First-principles data

Crystal	Symmetry	System	Method	Remark	Result	expt.
Ca3PbF8	P4/mmm, No. 123	+5.4% shear deformation between [110] and [001]	LDA	-	computed smallest direct gap 4.506 eV	-
AuAgZn2	Fm-3m, No. 225	-	PBEsol	-	volume 15 Å³/atom	volume = 15.60 Å³/atom (diffraction)
WCoSi2	P4/mmm, No. 123	-	PBE	-	density of states within about 0.2 eV of the Fermi level 0.745 states/eV per atom	-
CdMnS2	Cm, No. 8	uniaxial strain ∥ [100]: +2.4%	LDA	-	magnetic moment 0.0 μB/atom	-
octalithium plumbate (Li8PbO6)	R-3, No. 148	-	LDA	-	computed band gap 2.5 eV	-
demicheleite-(I) (bismuth sulfoiodide)	-	uniaxially strained by +3% along [010], zero transverse strain	PBE+D3(BJ)	-	computed band gap 1.7 eV	unstrained BiSI (Pnma): band gap = 1.63 eV (band-edge photoluminescence peak at room temperature)
VNbO4	Pmmm, No. 47	+0.5% (001) biaxial strain	PBE	-	magnetic moment 0.3 μB/atom	-
spinel magnesium indium oxide	-	-	PW91	-	volume 13 Å³/atom	-
YLuTa2O8	C2, No. 5	-	MACE-MPA-0 (machine-learned potential)	without LO-TO splitting	highest zone-center phonon 789 cm-1	-
wurtzite gallium arsenide	-	under 1 GPa pressure	PBE	doubtful: the gap is so narrow that the bands may be inverted	hole mass (harmonic mean over directions) 0.053 m_e	GaAs (F-43m) at ambient pressure: hole mass = 0.5 m_e (averaged)
α-SnO	P4/nmm	-	LDA	-	volume 16 Å³/atom	volume = 17.48 Å³/atom (diffraction)
Sc3Ni5B2	P4/mbm, No. 127	-	PBE	-	volume 12 Å³/atom	-